According to MACE-MPA-0 (machine-learned potential), BaMnAu2 (P4/mmm, tetragonal) has a volume of 24 Å³ per atom.
According to revPBE, RbAsO$_3$ (Pm$\bar{3}$m, cubic) has a volume of 13 Å³ per atom.
At the PET-OMat-S (machine-learned potential) level, K$_2$Cu$_2$Cl$_3$Br$_3$ (Cm, monoclinic) shows a volume of 28 Å³ per atom.
At the PET-MAD-S 1.6 (machine-learned potential) level, SO$_3$ (R$\bar{3}$c, rhombohedral) shows a volume of 8 Å³ per atom. When SO3 (Pna21) is measured, the volume is 14.49 Å³/atom (diffraction).
According to rSCAN, Si$_2$GeC (P$\bar{4}$m2, tetragonal) has a volume of 15 Å³ per atom.
According to PET-OMat-S (machine-learned potential), ZrSiO$_4$ (I$\bar{4}$m2, tetragonal) has a volume of 12 Å³ per atom. In the lab, ZrSiO4 (I41/amd) shows a volume of 10.90 Å³/atom (diffraction).
According to PBEsol, Mg$_3$ZnS$_4$ (Cm, monoclinic) has a volume of 22 Å³ per atom.
At the PET-OMat-S (machine-learned potential) level, Li$_6$Sb$_2$SeS$_5$ (P1, triclinic) shows a volume of 21 Å³ per atom.